Relaxed structures from a DFT study of interstitial Ar in Dy2O3 (Ia-3)

They can include metastable forms and reference structures, such as a clean host or a free molecule. Learned potentials proposed many of the starting structures, and made any amorphous part.

A periodic cell (ArDy32O48, charge +2, net moment 2 μB), relaxed in DD-RSH-CAM with forces of up to 0.19 eV/Å left:
81
Lattice="0 0 -10.5989 0 10.5989 0 10.5989 0 0" pbc="T T T"
O 3.865 1.352 -9.581
O 1.473 6.723 -9.603
O 9.237 9.102 -9.566
O 6.834 3.915 -9.53
O 1.094 3.852 -9.388
O 9.594 1.448 -9.263
O 6.449 6.757 -9.235
O 4.339 9.102 -9.247
O 6.734 1.036 -9.149
O 3.977 4.228 -9.134
O 1.476 9.621 -9.136
Ar 9.562 5.755 -8.981
Dy 5.316 2.584 -8.319
Dy 0.214 8.165 -8.231
Dy 2.353 5.305 -8.013
Dy 8.316 10.572 -7.967
Dy 3.064 0.025 -7.949
O 7.917 7.583 -7.943
Dy 7.363 5.154 -7.765
Dy 0.029 2.654 -7.684
Dy 5.346 8.022 -7.592
O 1.402 1.071 -6.856
O 9.168 4.272 -6.816
O 3.968 6.357 -6.844
O 4.278 1.492 -6.684
O 1.068 6.791 -6.709
O 9.649 9.17 -6.674
O 6.682 9.657 -6.741
O 6.27 3.74 -6.61
O 9.137 1.401 -6.407
O 1.499 3.944 -6.428
O 3.831 9.219 -6.359
O 6.747 6.682 -6.266
Dy 5.317 0.012 -5.277
Dy 0.038 0.054 -5.321
Dy 2.675 2.331 -5.341
Dy 7.981 2.953 -5.283
Dy 0.021 5.296 -5.311
Dy 5.261 5.296 -5.262
Dy 2.667 7.608 -5.327
Dy 7.999 8.333 -5.319
O 6.83 1.37 -4.252
O 3.833 3.924 -4.282
O 9.129 6.684 -4.261
O 1.52 9.226 -4.297
O 1.103 1.493 -3.971
O 9.578 3.79 -3.952
O 4.269 6.821 -3.953
O 6.391 9.101 -3.927
O 3.949 1.078 -3.812
O 6.7 4.266 -3.805
O 1.391 6.329 -3.784
O 9.261 9.58 -3.833
Dy 5.345 2.638 -3.006
Dy 0.035 7.985 -3.036
Dy 7.646 0.02 -2.684
Dy 3.09 5.296 -2.723
Dy 8.325 5.297 -2.675
Dy 2.362 10.587 -2.694
Dy 0.034 2.576 -2.382
Dy 5.327 7.953 -2.351
O 1.546 4.092 -1.713
O 9.262 1.036 -1.515
O 6.706 6.359 -1.508
O 3.989 9.55 -1.531
O 6.41 1.516 -1.384
O 4.333 3.803 -1.388
O 1.107 9.077 -1.403
O 9.59 6.823 -1.343
O 1.541 1.329 -1.082
O 9.266 3.976 -1.058
O 3.823 6.644 -1.05
O 6.851 9.229 -1.075
Dy 0.406 5.303 -0.458
Dy 7.934 7.692 -0.117
Dy 0.051 10.592 -0.062
Dy 5.355 0.016 -0.034
Dy 8.027 2.336 -0.018
Dy 2.729 2.921 -0.05
Dy 5.328 5.251 -0.045
Dy 2.731 8.314 -0.036

A periodic cell (ArDy32O48, charge +1, net moment 1 μB), relaxed in DD-RSH-CAM with forces of up to 0.15 eV/Å left:
81
Lattice="0 0 -10.5989 0 10.5989 0 10.5989 0 0" pbc="T T T"
Dy 5.337 5.276 -10.582
Dy 2.641 8.283 -10.586
Dy 5.33 10.575 -10.592
O 9.007 9.268 -9.667
O 3.832 1.356 -9.557
O 6.831 3.919 -9.544
O 1.453 6.672 -9.424
O 9.145 6.248 -9.314
O 9.577 1.51 -9.249
O 1.118 3.786 -9.246
O 6.341 6.787 -9.22
O 4.242 9.081 -9.204
O 1.348 9.599 -9.174
O 6.688 1.036 -9.113
O 3.965 4.238 -9.08
Dy 10.321 7.958 -8.574
Dy 5.356 2.626 -8.296
Dy 3.026 0.003 -7.96
Dy 8.307 0.03 -7.96
Dy 2.42 5.224 -8.005
Dy 7.678 5.317 -7.918
Dy 0.045 2.63 -7.634
Dy 5.322 7.935 -7.586
Ar 1.597 8.129 -6.884
O 1.422 1.053 -6.8
O 9.266 4.165 -6.805
O 9.759 6.681 -6.786
O 9.603 9.151 -6.763
O 6.744 9.509 -6.827
O 4.293 1.496 -6.687
O 6.399 3.761 -6.68
O 3.826 6.39 -6.638
O 1.535 4.013 -6.37
O 9.154 1.349 -6.347
O 6.735 6.629 -6.335
O 3.948 9.26 -6.278
Dy 8.048 8.18 -5.378
Dy 5.421 0.023 -5.329
Dy 2.695 2.3 -5.308
Dy 7.989 2.948 -5.307
Dy 5.342 5.198 -5.303
Dy 0.047 10.592 -5.313
Dy 10.562 5.231 -5.23
Dy 3.107 7.736 -4.89
O 6.871 1.351 -4.231
O 3.832 3.879 -4.234
O 1.598 9.237 -4.205
O 9.136 6.636 -4.135
O 1.511 6.389 -3.964
O 6.364 9.042 -3.955
O 1.085 1.498 -3.947
O 9.574 3.788 -3.936
O 9.28 9.503 -3.857
O 3.979 1.019 -3.828
O 6.71 4.198 -3.806
O 4.494 6.633 -3.764
Dy 5.344 2.603 -2.981
Dy 0.056 7.933 -3.005
Dy 7.659 10.549 -2.677
Dy 2.357 0.025 -2.635
Dy 3.042 5.228 -2.624
Dy 8.298 5.266 -2.633
Dy 0.02 2.624 -2.333
Dy 5.375 7.944 -2.238
O 9.243 1.045 -1.542
O 1.4 4.232 -1.535
O 6.69 6.298 -1.478
O 3.941 9.519 -1.489
O 6.368 1.449 -1.372
O 4.291 3.769 -1.358
O 9.616 6.785 -1.383
O 1.065 9.098 -1.379
O 1.511 1.381 -1.059
O 9.142 3.895 -1.061
O 6.813 9.217 -1.064
O 3.795 6.636 -1.004
Dy 7.914 7.555 -0.077
Dy 0.017 0.024 -0.045
Dy 7.965 2.3 -0.017
Dy 2.683 2.949 -0.017
Dy 0.028 5.251 -0.042

A periodic cell (ArDy32O48), relaxed in DD-RSH-CAM with forces of up to 0.10 eV/Å left:
81
Lattice="0 0 -10.5989 0 10.5989 0 10.5989 0 0" pbc="T T T"
Dy 2.654 8.282 -10.595
O 3.932 1.4 -9.634
O 6.787 3.934 -9.559
O 1.501 6.671 -9.569
O 9.095 9.225 -9.565
Ar 1.43 1.426 -9.176
O 9.444 1.516 -9.211
O 0.975 3.93 -9.208
O 6.346 6.797 -9.229
O 4.277 9.088 -9.214
O 6.673 1.036 -9.104
O 3.907 4.26 -9.141
O 9.212 6.346 -9.113
O 1.395 9.443 -9.087
Dy 5.3 2.64 -8.318
Dy 10.596 7.935 -8.28
Dy 8.284 0.009 -7.95
Dy 2.288 5.299 -7.965
Dy 7.598 5.303 -7.958
Dy 3.083 10.504 -7.891
Dy 5.322 7.924 -7.598
Dy 10.506 2.711 -7.523
O 9.193 4.292 -6.764
O 3.929 6.338 -6.801
O 6.671 9.546 -6.795
O 1.399 0.971 -6.673
O 4.259 1.463 -6.699
O 6.338 3.803 -6.676
O 1.047 6.786 -6.67
O 9.543 9.102 -6.672
O 9.089 1.39 -6.328
O 1.464 3.906 -6.346
O 6.802 6.666 -6.346
O 3.841 9.192 -6.311
Dy 5.324 0 -5.294
Dy 2.64 2.287 -5.306
Dy 7.924 3.006 -5.283
Dy 0.001 5.31 -5.281
Dy 5.292 5.292 -5.313
Dy 2.647 7.598 -5.301
Dy 7.954 8.286 -5.302
Dy 10.595 10.593 -5.284
O 6.796 1.375 -4.26
O 3.804 3.928 -4.267
O 9.105 6.67 -4.257
O 1.493 9.212 -4.257
O 1.036 1.5 -3.933
O 9.547 3.809 -3.935
O 4.259 6.801 -3.939
O 6.347 9.104 -3.935
O 3.934 1.046 -3.819
O 6.665 4.258 -3.804
O 1.376 6.345 -3.808
O 9.217 9.531 -3.784
Dy 5.304 2.647 -3.005
Dy 10.597 7.943 -3
Dy 3.008 5.321 -2.68
Dy 8.287 5.302 -2.651
Dy 2.325 10.596 -2.668
Dy 7.604 10.596 -2.661
Dy 0.01 2.654 -2.32
Dy 5.302 7.952 -2.317
O 9.225 1.039 -1.509
O 1.391 4.277 -1.518
O 6.67 6.347 -1.501
O 3.933 9.542 -1.502
O 6.348 1.492 -1.393
O 4.294 3.841 -1.413
O 9.533 6.82 -1.388
O 1.04 9.095 -1.379
O 1.517 1.393 -1.16
O 9.103 3.933 -1.062
O 3.81 6.67 -1.057
O 6.821 9.217 -1.073
Dy 2.712 3.083 -0.099
Dy 10.514 10.514 -0.091
Dy 7.936 2.326 -0.009
Dy 5.311 5.323 -0.005
Dy 10.595 5.32 -0.011
Dy 7.944 7.604 -0.01
Dy 5.321 10.595 -0.011

A periodic cell (ArDy32O48, charge -1, net moment 1 μB), relaxed in DD-RSH-CAM:
81
Lattice="0 0 -10.5989 0 10.5989 0 10.5989 0 0" pbc="T T T"
Dy 7.946 2.314 -10.597
Dy 2.651 8.303 -10.584
Dy 5.326 10.594 -10.582
O 4.139 1.659 -10.044
O 6.777 3.935 -9.568
O 1.493 6.684 -9.571
O 9.107 9.236 -9.561
O 9.526 1.501 -9.218
O 0.943 3.918 -9.231
O 3.885 4.3 -9.155
O 6.348 6.815 -9.233
O 1.347 9.496 -9.153
O 6.696 1.033 -9.078
Ar 1.787 1.483 -9.074
O 9.208 6.353 -9.103
O 4.208 9.146 -9.133
Dy 5.249 2.613 -8.37
Dy 0.032 7.963 -8.235
Dy 2.257 5.288 -7.972
Dy 7.599 5.287 -7.965
Dy 8.298 10.592 -7.943
Dy 10.53 2.667 -7.553
Dy 5.327 7.921 -7.581
Dy 2.848 10.213 -7.614
O 4.172 1.38 -6.77
O 9.186 4.251 -6.782
O 3.901 6.33 -6.819
O 6.692 9.538 -6.801
O 6.306 3.78 -6.696
O 0.962 6.662 -6.677
O 9.489 9.074 -6.656
O 1.328 1.012 -6.646
O 9.083 1.365 -6.33
O 1.471 3.879 -6.349
O 6.796 6.644 -6.35
O 3.989 9.11 -6.141
Dy 2.563 7.602 -5.356
Dy 5.364 0.029 -5.314
Dy 2.638 2.276 -5.304
Dy 7.914 2.992 -5.308
Dy 5.266 5.285 -5.329
Dy 10.58 5.262 -5.273
Dy 7.941 8.263 -5.285
Dy 0.015 10.526 -5.288
O 3.793 3.923 -4.285
O 6.815 1.388 -4.245
O 9.093 6.645 -4.245
O 1.507 9.208 -4.176
O 4.258 6.804 -3.956
O 1.046 1.487 -3.917
O 9.507 3.777 -3.928
O 6.362 9.126 -3.932
O 3.952 1.053 -3.82
O 6.652 4.259 -3.819
O 1.349 6.347 -3.829
O 9.221 9.502 -3.776
Dy 5.311 2.648 -2.984
Dy 0 7.94 -2.973
Dy 3.01 5.361 -2.718
Dy 2.334 0.015 -2.639
Dy 7.624 -0.001 -2.65
Dy 8.265 5.294 -2.65
Dy 10.595 2.651 -2.325
Dy 5.297 7.969 -2.338
O 1.354 4.327 -1.579
O 9.238 1.046 -1.498
O 4.305 3.932 -1.472
O 6.665 6.365 -1.507
O 3.942 9.544 -1.478
O 6.405 1.492 -1.404
O 9.518 6.815 -1.383
O 1.047 9.111 -1.366
O 1.498 1.429 -1.126
O 9.087 3.934 -1.054
O 3.801 6.698 -1.062
O 6.825 9.219 -1.078
Dy 2.712 3.163 -0.173
Dy 5.308 5.345 -0.01
Dy 10.577 5.332 -0.005
Dy 7.958 7.624 -0.001
Dy 10.574 10.583 -0.032

A periodic cell (ArDy32O48, charge -2), relaxed in DD-RSH-CAM:
81
Lattice="0 0 -10.5989 0 10.5989 0 10.5989 0 0" pbc="T T T"
Dy 7.948 2.317 -10.596
Dy 10.57 5.341 -10.591
Dy 7.971 7.628 -10.58
Dy 2.654 8.308 -10.578
Dy 5.328 10.595 -10.58
O 4.168 1.692 -10.096
O 6.775 3.938 -9.568
O 1.492 6.689 -9.579
O 9.115 9.245 -9.561
O 9.528 1.504 -9.222
O 0.939 3.918 -9.234
O 3.88 4.302 -9.159
O 6.345 6.818 -9.227
O 1.36 9.538 -9.205
O 6.693 1.04 -9.077
Ar 1.837 1.501 -9.065
O 9.199 6.337 -9.103
O 4.215 9.147 -9.136
Dy 5.24 2.612 -8.369
Dy 0.097 8.012 -8.19
Dy 2.245 5.289 -7.971
Dy 7.602 5.291 -7.96
Dy 8.29 10.589 -7.94
Dy 10.535 2.659 -7.553
Dy 5.304 7.923 -7.573
Dy 2.809 10.185 -7.601
O 9.178 4.237 -6.776
O 3.889 6.312 -6.814
O 6.677 9.543 -6.805
O 1.33 1.064 -6.653
O 4.186 1.405 -6.745
O 6.306 3.775 -6.699
O 0.91 6.591 -6.689
O 9.427 9.056 -6.667
O 9.086 1.351 -6.343
O 1.473 3.877 -6.341
O 6.784 6.642 -6.349
O 4.014 9.103 -6.119
Dy 2.505 7.634 -5.418
Dy 5.354 0.032 -5.319
Dy 2.639 2.28 -5.298
Dy 7.914 2.973 -5.315
Dy 10.573 5.243 -5.264
Dy 5.257 5.29 -5.325
Dy 7.928 8.257 -5.281
Dy 0.083 10.444 -5.349
O 3.791 3.926 -4.276
O 6.813 1.385 -4.24
O 9.079 6.634 -4.239
O 1.524 9.189 -4.11
O 1.059 1.47 -3.917
O 9.49 3.76 -3.923
O 4.29 6.801 -3.947
O 6.366 9.134 -3.923
O 3.955 1.055 -3.805
O 6.651 4.252 -3.819
O 1.335 6.344 -3.836
O 9.231 9.487 -3.789
Dy 5.312 2.647 -2.978
Dy 10.596 7.936 -2.963
Dy 3.01 5.384 -2.735
Dy 7.642 10.596 -2.662
Dy 2.335 0.016 -2.629
Dy 8.258 5.289 -2.646
Dy 0.001 2.643 -2.337
Dy 5.301 7.972 -2.337
O 1.35 4.333 -1.591
O 9.24 1.055 -1.504
O 4.308 3.951 -1.481
O 6.668 6.367 -1.498
O 3.948 9.546 -1.472
O 6.419 1.491 -1.409
O 9.51 6.811 -1.378
O 1.039 9.107 -1.359
O 1.497 1.439 -1.119
O 9.088 3.932 -1.054
O 3.803 6.702 -1.063
O 6.837 9.226 -1.074
Dy 2.712 3.178 -0.189
Dy 5.307 5.353 -0.005
Dy 10.575 10.588 -0.031

A periodic cell (ArDy32O48), relaxed in HSE06:
81
Lattice="0 0 -10.5989 0 10.5989 0 10.5989 0 0" pbc="T T T"
Dy 5.286 5.306 -10.591
O 3.832 1.404 -9.594
O 6.8 3.934 -9.561
O 1.464 6.691 -9.563
O 9.079 9.21 -9.58
O 9.54 1.5 -9.233
O 1.035 3.81 -9.236
O 6.327 6.8 -9.228
O 4.257 9.128 -9.205
O 1.392 9.632 -9.231
O 6.666 1.049 -9.105
O 3.923 4.266 -9.098
O 9.188 6.304 -9.137
Dy 10.504 7.888 -8.382
Dy 5.314 2.674 -8.311
Dy 3.077 0.091 -8.01
Dy 8.283 10.588 -7.951
Dy 2.273 5.296 -7.935
Dy 7.589 5.298 -7.947
Dy 10.593 2.664 -7.619
Dy 5.297 7.961 -7.578
O 1.389 1.154 -6.822
O 9.204 4.253 -6.796
O 3.901 6.335 -6.769
O 6.666 9.569 -6.804
O 4.275 1.513 -6.688
O 6.335 3.799 -6.674
O 0.958 6.665 -6.699
O 9.437 9.076 -6.694
Ar 1.423 9.168 -6.727
O 9.087 1.374 -6.335
O 1.499 3.927 -6.329
O 6.784 6.661 -6.34
O 3.928 9.199 -6.265
Dy 5.317 0.001 -5.294
Dy 2.646 2.309 -5.31
Dy 7.938 2.999 -5.295
Dy 5.303 5.275 -5.299
Dy 10.588 5.275 -5.297
Dy 7.928 8.277 -5.298
Dy 10.51 0.083 -5.217
Dy 2.706 7.515 -5.207
O 3.799 3.926 -4.251
O 6.817 1.382 -4.235
O 9.093 6.664 -4.246
O 1.519 9.204 -4.143
O 1.03 1.505 -3.925
O 9.53 3.774 -3.917
O 4.289 6.761 -3.894
O 6.339 9.102 -3.91
O 3.928 1.052 -3.799
O 6.662 4.255 -3.801
O 1.384 6.316 -3.785
O 9.219 9.562 -3.793
Dy 5.296 2.645 -2.989
Dy 0.006 7.947 -2.991
Dy 8.283 5.296 -2.654
Dy 2.315 0.001 -2.635
Dy 7.593 0.004 -2.644
Dy 3.007 5.276 -2.624
Dy 10.59 2.655 -2.3
Dy 5.295 7.951 -2.296
O 9.211 1.063 -1.524
O 1.37 4.257 -1.499
O 6.659 6.337 -1.505
O 3.931 9.557 -1.489
O 6.337 1.498 -1.368
O 4.256 3.793 -1.364
O 9.544 6.793 -1.373
O 1.023 9.093 -1.372
O 1.49 1.388 -1.044
O 9.095 3.93 -1.044
O 3.792 6.669 -1.033
O 6.793 9.223 -1.042
Dy 5.317 0 -0.009
Dy 10.592 0.005 -0.023
Dy 7.947 2.309 -0.003
Dy 2.642 3.002 -0.001
Dy 10.593 5.29 -0.024
Dy 7.918 7.588 -0.022
Dy 2.631 8.32 -0.003

A periodic cell (ArDy32O48), relaxed in DD-RSH-CAM with forces of up to 0.10 eV/Å left:
81
Lattice="0 0 -10.5989 0 10.5989 0 10.5989 0 0" pbc="T T T"
Dy 5.286 5.307 -10.591
O 3.835 1.406 -9.592
O 6.795 3.933 -9.558
O 1.458 6.692 -9.559
O 9.081 9.208 -9.576
O 9.537 1.496 -9.232
O 1.04 3.812 -9.234
O 6.332 6.795 -9.227
O 4.253 9.135 -9.205
O 1.391 9.624 -9.229
O 6.664 1.051 -9.109
O 3.923 4.261 -9.102
O 9.186 6.305 -9.141
Dy 10.5 7.886 -8.382
Dy 5.315 2.675 -8.306
Dy 3.076 0.093 -8.01
Dy 8.278 10.588 -7.954
Dy 2.281 5.299 -7.939
Dy 7.594 5.295 -7.946
Dy 10.589 2.663 -7.625
Dy 5.293 7.959 -7.587
O 1.388 1.155 -6.816
O 9.206 4.251 -6.791
O 3.9 6.339 -6.763
O 6.666 9.563 -6.8
O 4.27 1.51 -6.69
O 6.339 3.802 -6.675
O 0.965 6.667 -6.699
O 9.439 9.082 -6.693
Ar 1.423 9.169 -6.726
O 9.089 1.374 -6.339
O 1.495 3.926 -6.335
O 6.78 6.665 -6.346
O 3.926 9.2 -6.271
Dy 5.315 0.004 -5.294
Dy 2.649 2.315 -5.308
Dy 7.937 2.995 -5.296
Dy 5.305 5.275 -5.3
Dy 10.588 5.278 -5.296
Dy 7.931 8.273 -5.297
Dy 10.508 0.085 -5.215
Dy 2.708 7.516 -5.205
O 6.815 1.382 -4.232
O 3.804 3.928 -4.247
O 9.097 6.666 -4.243
O 1.512 9.203 -4.143
O 1.034 1.504 -3.925
O 9.526 3.778 -3.917
O 4.288 6.758 -3.892
O 6.342 9.106 -3.913
O 3.927 1.056 -3.802
O 6.664 4.252 -3.804
O 1.385 6.322 -3.789
O 9.22 9.558 -3.795
Dy 5.297 2.645 -2.987
Dy 0.004 7.944 -2.983
Dy 8.282 5.297 -2.653
Dy 2.319 0.002 -2.636
Dy 7.598 0.002 -2.643
Dy 3 5.277 -2.624
Dy 10.589 2.655 -2.304
Dy 5.298 7.952 -2.298
O 9.21 1.066 -1.52
O 1.37 4.253 -1.497
O 6.66 6.34 -1.502
O 3.929 9.552 -1.486
O 6.341 1.494 -1.37
O 4.253 3.797 -1.366
O 9.541 6.789 -1.37
O 1.03 9.098 -1.371
O 1.486 1.387 -1.047
O 9.098 3.929 -1.047
O 3.798 6.67 -1.039
O 6.791 9.222 -1.045
Dy 5.318 -0.001 -0.011
Dy 10.588 0.004 -0.021
Dy 7.947 2.312 -0.002
Dy 2.641 3.001 -0.004
Dy 10.593 5.288 -0.023
Dy 7.918 7.591 -0.021
Dy 2.634 8.311 0

A periodic cell (ArDy32O48, charge +1, atomic moments summing to 0.9 μB), relaxed in r2SCAN with forces of up to 0.25 eV/Å left:
81
Lattice="0 0 -10.5989 0 10.5989 0 10.5989 0 0" pbc="T T T"
Dy 10.585 5.342 -10.579
Dy 5.353 5.351 -10.567
Dy 7.975 7.637 -10.577
Dy 7.976 2.336 -10.548
Dy 2.663 8.301 -10.548
Dy 10.592 10.597 -10.544
O 6.823 3.95 -9.477
O 1.504 6.68 -9.534
O 9.1 9.246 -9.51
O 9.546 1.5 -9.172
O 0.984 3.883 -9.238
O 3.935 4.121 -9.152
O 6.369 6.839 -9.196
O 6.578 1.074 -9.074
O 9.22 6.358 -9.089
O 4.206 9.277 -9.1
Ar 2.466 1.602 -8.986
O 1.356 9.504 -9
Dy 5.387 2.71 -8.172
Dy 10.577 7.932 -8.239
Dy 2.312 5.281 -7.963
Dy 8.292 0.008 -7.902
Dy 7.656 5.322 -7.914
Dy 10.586 2.667 -7.562
Dy 5.368 7.923 -7.557
Dy 2.868 10.193 -7.497
O 4.216 1.341 -6.771
O 9.239 4.261 -6.758
O 3.961 6.297 -6.806
O 6.718 9.532 -6.767
O 1.077 6.781 -6.657
O 1.341 0.972 -6.638
O 6.367 3.782 -6.628
O 9.576 9.127 -6.62
O 1.514 3.9 -6.357
O 9.097 1.386 -6.304
O 6.825 6.661 -6.309
O 3.961 9.062 -6.111
Dy 5.398 -0.001 -5.257
Dy 2.659 2.283 -5.273
Dy 0.023 5.291 -5.265
Dy 5.321 5.279 -5.261
Dy 7.995 8.278 -5.255
Dy 10.582 0.027 -5.176
Dy 7.969 2.993 -5.233
Dy 2.654 7.537 -5.223
O 3.811 3.918 -4.255
O 6.831 1.376 -4.198
O 9.15 6.669 -4.231
O 1.551 9.247 -4.239
O 3.965 1.028 -3.874
O 9.565 3.81 -3.905
O 4.302 6.774 -3.909
O 6.403 9.103 -3.891
O 1.09 1.526 -3.847
O 6.681 4.248 -3.765
O 1.384 6.36 -3.788
O 9.249 9.527 -3.726
Dy 5.269 2.611 -2.914
Dy 0.055 7.977 -2.937
Dy 3.047 5.382 -2.684
Dy 7.654 0.003 -2.617
Dy 8.3 5.316 -2.628
Dy 2.429 0.081 -2.543
Dy 10.571 2.667 -2.291
Dy 5.336 7.931 -2.303
O 1.346 4.351 -1.59
O 4.373 4.036 -1.462
O 6.709 6.364 -1.452
O 3.958 9.419 -1.482
O 9.253 1.046 -1.443
O 9.556 6.846 -1.354
O 6.443 1.515 -1.341
O 1.091 9.161 -1.314
O 1.444 1.456 -0.984
O 9.094 3.949 -1.019
O 3.819 6.682 -0.979
O 6.806 9.245 -1.027
O 3.885 1.485 -0.9
Dy 2.678 3.268 -0.293
Dy 5.34 10.554 -0.069
